HSE06 run on hexagonal gadolinium oxide (P-3m1) finished: max. atomic spin moment m_s = 6.844 μB
PBEsol run on B2 IrAl, +1.5% strain along [001], no Poisson relaxation finished: E_strain = 3.353 meV per atom, uniaxial stress (tension positive) = 4.622 GPa
PBEsol+DMFT run on rhombohedral V3Cr3Sb2 (R32) finished: long-time d-shell moment in the paramagnet (maximum over sites) = 0.345 μB, largest instantaneous d-shell magnetic moment = 2.058 μB, mass enhancement m*/m = 1.367
SG4 run on tetragonal MgScRhPt (P4_2/mmc) finished: computed E_g = 0.00 eV
HSE06 run on orthorhombic Sn2MgO3 (Pmn2_1), (001)-plane biaxial strain: +2% finished: computed E_g = 2.11 eV
r2SCAN run on tetragonal TaWNb2Si4As4 (I4mm) finished: enthalpy of formation = -0.49 eV atom⁻¹
optB88-vdW run on tetragonal Ti5Co (P4/mmm) finished: average DOS within approximately ±0.2 eV of the Fermi level = 1.217 states/eV per atom, spin polarization near E_F = -2.30 %, max. atomic spin moment m_s = 0.315 μB
BEEF-vdW run on InAlNSb (P3m1) finished: average DOS within approximately ±0.2 eV of the Fermi level = 0.213 states/eV per atom
HSE06+BSE run on monoclinic seleninyl fluoride (P2_1/m) finished: lowest direct exciton binding energy = 3.308 eV, energy of the lowest optically active exciton = 2.458 eV
AM05 run on trigonal AlGaN2 (P3m1) finished: average volume per atom = 11.0 Å³ per atom
PBEsol run on TiCuSi (P63/mmc) finished: bulk modulus B_0 = 161 GPa
HSE06+D3 run on triclinic C9H11ClN2O (P-1), P = 0.5 GPa (remark: doubtful) finished: electron band mass = 4.74 mₑ
r2SCAN run on tetragonal MnNi2Al (P4/mmm) (remark: without LO-TO splitting) finished: highest Γ-point phonon frequency = 341 cm^-1
r2SCAN run on cubic KVCl6 (F-43m), uniaxial strain ε = +2% along [111] finished: average volume per atom = 28.5 Å³ per atom
MN15-L run on trigonal Ba2PbS3 (P-3m1) (remark: doubtful) finished: electron band mass = 0.41 mₑ
MACE-MPA-0 (machine-learned potential) run on cubic Pb2AlBiO6 (Fm-3m) finished: enthalpy of formation = -1.53 eV atom⁻¹
r2SCAN run on trigonal zinc sulfide (P3m1), (11-20)-plane biaxial strain: -0.8% finished: cell length a = 3.793 Å, c-axis length = 30.87 Å, mass density = 4.178 g/cm³, average nearest-neighbor distance ⟨d_NN⟩ = 2.322 Å, shortest S–neighbor distance in the first coordination shell = 2.320 Å, maximum distance from S to its first-shell neighbors = 2.330 Å [observed: unstrained ZnS (hexagonal, P63mc): density 3980 kg/m³ (298 K)]
rev-vdW-DF2 run on monoclinic HfTiSe4 (C2/m) finished: enthalpy of formation = -1.23 eV atom⁻¹
PBEsol+D3 run on BaSrCa2P2O (I4mm) finished: electron band mass = 0.19 mₑ
r2SCAN run on tetragonal Ta7Ni (I4/mmm), P = 3 GPa finished: average DOS within approximately ±0.2 eV of the Fermi level = 0.689 states/eV per atom
PBEsol run on rhombohedral Y2ScMo9 (R-3m) finished: enthalpy of formation = 0.21 eV atom⁻¹
SevenNet-0 (machine-learned potential) run on orthorhombic PdSn3 (Cmce), (001)-plane biaxial strain: -0.5% finished: average volume per atom = 23.7 Å³ per atom [observed: unstrained PdSn3 (Cmce): volume 22.45 Å³/atom (diffraction)]
LDA+U run on C5FeO5 (C2/c), at 2 GPa (remark: doubtful) finished: hole conductivity effective mass (directional harmonic mean) = 4.832 mₑ
SOGGA run on trigonal HfSn4S7Se3 (P3m1) finished: electron band mass = 0.43 mₑ